rev-vdW-DF2 run on ordered W0.5Mo0.5S2 in Pmma, No. 51 finished: ΔE_f = -1.0 eV per atom
r2SCANh run on CsYCdN2 in P222, No. 16 finished: calculated bandgap = 1.2 eV
EAM (force field) run on AlMo in P2/m, No. 10 finished: V/N = 17 Å³/atom
r2SCAN+rVV10 run on GeSb2Se2Te2 in R3m, No. 160, free-standing 2D crystal, 2-layer slab (remark: doubtful) finished: electron affinity = 5.7 eV
SevenNet-l3i5 (machine-learned potential) run on PtPdSi (100) surface in I-4m2, No. 119, t_film = 10.1 Å (remark: doubtful) finished: specific surface energy = 1.2 J/m²
DFT (LDA) run on α-titanium trichloride in R-3, No. 148, free-standing 2D crystal, number of layers: 1 finished: cleaving energy = 0.2 J/m²
PBE+D3(BJ) run on zinc blende calcium sulfide, point defect P(S), 1 of 16 replaced (remark: doubtful: it includes the strain energy of another functional's geometry) finished: substitutional energy = 3.9 eV
DFT-PBE run on LiPd2Cu (110) surface in Fm-3m, No. 225, t_film = 10.6 Å (remark: doubtful) finished: near-Fermi-level density of states (DOS, window half-width ≈ 0.2 eV) = 0.534 states/eV per atom
DFT-PBEsol run on Ta2MoCo (110) surface in Fm-3m, No. 225, t_film = 6.6 Å finished: mean NN distance = 2.622 Å, separation of the film's two opposite outermost atomic planes = 4.347 Å, minimum atomic pair distance r_min = 2.558 Å
DFT-PBEsol run on NbWMo2Ru2Al2 in P-4m2, No. 115, point defect Zn(Al) (site 1 of 2), x_Zn = 25% finished: a = 4.372 Å, c = 6.180 Å, average distance from the dopant site to its 8 nearest neighbors = 2.674 Å, ΔV_atom/V_atom = -0.231 %
DFT (LDA) run on CuAlCr4S8 in I-4m2 (remark: doubtful: the moment doesn't fit the electron count, so bands are partly filled on this k-mesh) finished: largest local magnetic moment (spin contribution) = 2.842 μB; vs experiment: CuAlCr4S8 (orthorhombic distorted breathing pyrochlore, Imm2): ordered moment 2.2 μB (for Cr, 2 K, powder neutron diffraction)
DFT (LDA) run on rock salt scandium phosphide (110) surface in Fm-3m, No. 225, t_film = 5.6 Å (remark: doubtful: it includes the strain energy of another functional's geometry) finished: specific surface energy = 2.0 J/m²
DFT (LDA) run on 3R-MoSSe in R3m, No. 160, free-standing 2D crystal, 2-layer slab (remark: doubtful) finished: electron effective mass = 0.73 mₑ
rev-vdW-DF2 run on In3GaSbBi3 in Pmm2, No. 25, point defect Sn(In) (site 2 of 3), x_Sn = 8.33% finished: near-Fermi-level density of states (DOS, window half-width ≈ 0.4 eV) = 0.366 states/eV per atom
DFT-PBEsol run on A15 trivanadium silicide, point defect Hf(V), 1 of 24 replaced finished: substitutional energy = 1.1 eV
DFT-PBE run on ordered Ge0.625Si0.375 in Cm, No. 8, point defect P(Si) (site 5 of 6), x_P = 16.7% finished: a = 26.97 Å, unit-cell parameter b = 4.055 Å, c = 6.821 Å, average distance from the dopant site to its 4 nearest neighbors = 2.436 Å, ΔV_atom/V_atom = 0.147 %
DFT-r2SCAN run on GaSn7Ge8 in P-4m2, No. 115, long dopant–dopant distance (remark: doubtful) finished: near-Fermi-level density of states (DOS, window half-width ≈ 0.4 eV) = 0.182 states/eV per atom
DFT-PBE run on BaCO3 (barium carbonate) in C2/m, No. 12, (100)-oriented surface, t_film = 13.5 Å finished: ionization energy = 5.3 eV
DFT-PBE run on Zn2Al5 in C2/m, No. 12, neutral point defect Zn(i), Zn-rich limit, 35-atom supercell (remark: doubtful) finished: defect formation energy = 1.5 eV
DFT-r2SCAN run on NaBeAs in P63/mmc, No. 194, point defect Fe(Be), 1 of 8 replaced finished: total magnetization of the cell = 4 μB, largest local magnetic moment (spin contribution) = 3.244 μB
HSE06@PBE run on In2GaP2As (010) surface in Imm2, No. 44, t_film = 6.1 Å finished: ionization energy = 5.2 eV
PET-OMAD-S (machine-learned potential) run on SnSiGe4N8 in Pm, No. 6 finished: polycrystalline P-wave velocity = 6.641 km/s, transverse sound velocity v_t of the polycrystalline aggregate = 3.674 km/s, θ_D from elastic constants = 524.4 K
DFT-PBEsol run on ZrTi3Te4P2, free-standing 2D crystal finished: work function = 5.0 eV
PBE+D3(BJ) run on Ga4TeSeS2 in P3m1, No. 156, neutral point defect Te(Ga) (site 4 of 4), 32-site supercell (remark: doubtful: the moment doesn't fit the electron count, so bands are partly filled on this k-mesh) finished: total magnetization of the cell = 0.556 μB, largest local magnetic moment (spin contribution) = 0.087 μB
PET-OMAD-S (machine-learned potential) run on Ti2CSi in Imm2 finished: Hill shear modulus = 121.2 GPa, VRH-averaged elastic modulus E = 298.9 GPa, Poisson's ratio (Voigt–Reuss–Hill average) = 0.233, polycrystalline P-wave velocity = 8.607 km/s, transverse sound velocity v_t of the polycrystalline aggregate = 5.078 km/s, θ_D from elastic constants = 731.8 K
DFT-r2SCAN run on Au (gold) in Fm-3m, No. 225 finished: Poisson's ratio (Voigt–Reuss–Hill average) = 0.443, polycrystalline P-wave velocity = 3.094 km/s, transverse sound velocity v_t of the polycrystalline aggregate = 0.991 km/s, θ_D from elastic constants = 129.1 K; vs experiment: Poisson's ratio 0.44 (polycrystal, 295 K), longitudinal speed of sound 3280 m/s, transverse speed of sound 1200 m/s (293 K, hard drawn), Debye temperature 165 K (compiled low-temperature limit)
DFT-PBE run on HfZrTiN3 (010) surface in Imm2, No. 44, t_film = 4.4 Å (remark: doubtful: it includes the strain energy of another functional's geometry) finished: specific surface energy = 1.4 J/m²
PBE+D3(BJ) run on ZrPI in P3m1 finished: V/N = 26 Å³/atom
MS2 run on LiH (lithium hydride) in I4/mmm, No. 139, point defect Pb(Li), 1-in-27 doping, with -1% equibiaxial strain parallel to (001) (remark: doubtful) finished: total magnetization of the cell = 0.219 μB, largest local magnetic moment (spin contribution) = 0.030 μB
DFT-PBE run on Li3Bi (lithium bismuthide) in P63/mmc, No. 194, (0001)-oriented surface, t_film = 17.0 Å finished: electron affinity = 2.4 eV
PET-MAD-S 1.6 (machine-learned potential) run on ThOS in P4/nmm, (100) surface, 3.9 Å film finished: specific surface energy = 0.7 J/m²
optB88-vdW run on Sr2Pb3 (100) surface in P4/mbm, No. 127, t_film = 8.4 Å finished: specific surface energy = 0.6 J/m²